{"formula": "KLiMg2Bi2", "sg": "P4mm", "xc": "PBEsol", "shear modulus (Hill average) [GPa]": 7.93, "Young's modulus (Hill average) [GPa]": 20.74, "elastic constant C11 [GPa]": 55.47, "elastic constant C12 [GPa]": 1.72, "elastic constant C13 [GPa]": 9.24}
{"formula": "Ga2S2Te", "sg": "I41md", "xc": "WC", "calculated band gap [eV]": 2.1}
{"formula": "AlIn2Sc2N5", "sg": "R3m", "case": "at 8 GPa", "xc": "vdW-DF", "volume [Å³/atom]": 12}
{"formula": "SnCu2Sb", "sg": "R-3m", "xc": "PBEsol", "formation energy [eV/atom]": 0.2}
{"formula": "Ga3ScZn2O8", "sg": "R-3m", "xc": "evGW0@r2SCAN", "calculated smallest direct gap [eV]": 4.944}
{"formula": "AgLaSb2", "sg": "P4/nmm", "experiment": "highest zone-centre phonon 151 cm⁻¹ (single crystal, 295 K, Raman)", "xc": "HSE06", "remark": "without LO-TO splitting", "highest zone-center phonon frequency [cm-1]": 154}
{"formula": "Ni2AgMo", "sg": "Pmm2", "xc": "HSE06", "density of states within about 0.2 eV of the Fermi level [states/eV per atom]": 0.674, "mean Fermi velocity [10⁵ m/s]": 3.445}
{"formula": "Cu2SrBaS2F2", "sg": "P4mm", "case": "strained +1.2% in shear between [110] and [001]", "xc": "DD-r2SCANH", "calculated band gap [eV]": 3.5}
{"formula": "CsRbGeCl4", "sg": "I4mm", "xc": "PET-MAD-S 1.6 (machine-learned potential)", "formation energy [eV/atom]": -1.7}
{"formula": "AlGaPd2Ag4", "sg": "P-6m2", "xc": "PBEsol", "volume [Å³/atom]": 17}
{"formula": "LiBSe2", "sg": "I-42d", "case": "at 4.5 GPa", "xc": "HSE06", "calculated band gap [eV]": 2.5}
{"formula": "GaInSr", "sg": "P3m1", "xc": "PET-MAD-S 1.6 (machine-learned potential)", "remark": "doubtful: it relaxed to a cell whose proportions differ from the given one's by over 8%", "shear modulus (Hill average) [GPa]": 30.81, "Young's modulus (Hill average) [GPa]": 73.42, "elastic constant C11 [GPa]": 108.1, "elastic constant C12 [GPa]": 20.17, "elastic constant C13 [GPa]": 20.07, "elastic constant C33 [GPa]": 46.81}
{"formula": "Pb2SiS4", "sg": "P21/m", "xc": "SevenNet-l3i5 (machine-learned potential)", "formation energy [eV/atom]": -0.6}
{"formula": "CdZnAt4", "sg": "P2/m", "xc": "rev-vdW-DF2", "highest zone-centre vibration of the computed cell [cm⁻¹]": 125.0, "energy of mixing from CdAt2 and ZnAt2 in the P-3m1 structure [meV/atom]": 6.300}
{"formula": "Ta2N", "sg": "P63/mmc", "xc": "PBEsol", "volume [Å³/atom]": 13}
{"formula": "Al3TaCo2", "sg": "Cmmm", "xc": "PET-OMat-S (machine-learned potential)", "formation energy [eV/atom]": -0.3}
{"formula": "Cu2Sb-type MnAlGe", "sg": "P4/nmm", "case": "+1% biaxial strain in the (110) plane", "experiment": "unstrained MnAlGe (Cu2Sb type, P4/nmm): saturation moment per atom 0.567 μB", "xc": "PBEsol", "net magnetic moment [μB/atom]": 0.6}
{"formula": "Al2S2Se", "sg": "Cc", "xc": "r2SCAN+SOC", "hole mass (harmonic mean over directions) [m_e]": 1.653}
{"formula": "GaInNAs", "sg": "R3m", "case": "(0001) plane strained biaxially by -3%, remaining dimensions unchanged", "xc": "MACE-MPA-0 (machine-learned potential)", "energy relative to the unstrained cell [meV/atom]": 18.19, "mean in-plane stress, positive in tension [GPa]": -5.223}
{"formula": "AgCaSbO4", "sg": "I-4", "xc": "PBEsol", "elastic Debye temperature [K]": 118.8}
{"formula": "Al2PtTi", "sg": "Fm-3m", "xc": "r2SCAN", "density [g/cm³]": 8.258, "mean distance to the nearest neighbour [Å]": 2.687, "lattice constant a [Å]": 6.204, "mean distance from the Pt site to its 8 nearest neighbours [Å]": 2.687}
{"formula": "ZnBaOTe", "sg": "P63mc", "xc": "PET-OMAD-S (machine-learned potential)", "remark": "without LO-TO splitting", "highest zone-center phonon frequency [cm-1]": 545}
{"formula": "monoclinic TaBiBa2O6", "case": "uniaxial strain ε = +2% along [001]", "xc": "PET-OMat-S (machine-learned potential)", "energy relative to the unstrained cell [meV/atom]": 3.058, "uniaxial stress, positive in tension [GPa]": 3.035}
{"formula": "Zn3BeS4", "sg": "P-4m2", "xc": "LDA", "mean electron effective mass [m_e]": 0.21}
{"formula": "BiMgCaH", "sg": "P4/nmm", "xc": "TPSSh", "calculated band gap [eV]": 0.5}
{"formula": "AlLaSeS", "sg": "Pm", "case": "under biaxial strain of +1.6% in the (001) plane", "xc": "HSE06", "volume [Å³/atom]": 24}
{"formula": "ScZrV2Sb2", "sg": "I4mm", "xc": "HSE12s", "volume [Å³/atom]": 19}
{"formula": "AlB2P2As", "sg": "I-4m2", "case": "(001) plane strained biaxially by +2%, remaining dimensions unchanged", "xc": "SCAN", "calculated smallest direct gap [eV]": 1.002}
{"formula": "RbAs", "sg": "Cmcm", "case": "lattice parameters set to CsAs values", "xc": "TASK", "density of states within about 0.2 eV of the Fermi level [states/eV per atom]": 0.442}
{"formula": "Ca4NaB3N6", "sg": "Im-3m", "xc": "SG4", "static dielectric constant": 16}
{"formula": "α-quartz GeO2", "sg": "P3121", "case": "+4.5% shear strain between [1-100] and [11-20]", "experiment": "unstrained GeO2 (P42/mnm): static permittivity 14.5 (single crystal, in the basal plane, infrared reflectance)", "xc": "PBEsol", "static dielectric constant": 6}
{"formula": "Hg3S2Se", "sg": "P-4m2", "xc": "PET-OMat-S (machine-learned potential)", "volume [Å³/atom]": 28}